[r²SCAN] rhombohedral Ga1 In1 Mg1 O4(11-20) surface [No. 160], t_film = 8.4 Å: calculated bandgap energy = 2.4 eV
[PBEsol] tetragonal Ge2 La1 Ni2(100) surface [No. 139], t_film = 8.3 Å: surface energy = 1.4 J/m^2
[r²SCAN] scheelite-type AgReO4(001) surface, t_film = 11.3 Å: surface energy = 0.3 J/m^2
[LDA] Janus PtSSe [P3m1], sheet, 3 layers: cleavage energy Ecl = 0.4 J/m^2
[HSE06@PBE] Li2LuCl5 [I4/m], (100) surface, 8.1 Å film: calculated smallest direct gap = 5.279 eV
[PBE] orthorhombic N3 Ti2 Zr1 [No. 71]: unit-cell edge length a = 3.094 angstrom, b lattice parameter = 4.392 angstrom, unit cell dimension c = 9.292 angstrom, D_calc = 6.022 g/cm3, mean distance to the closest neighbouring atom = 2.142 angstrom, minimum atomic pair distance r_min = 2.115 angstrom
[PBE] In4Se3S, sheet (remark: doubtful): CBM depth below vacuum = 4.5 eV
[PBE] hcp Co(0001) surface, t_film = 6.0 Å: work function = 5.0 eV [measured: work function 5.1 eV (hcp, (0001) face, 300 K, photoemission)]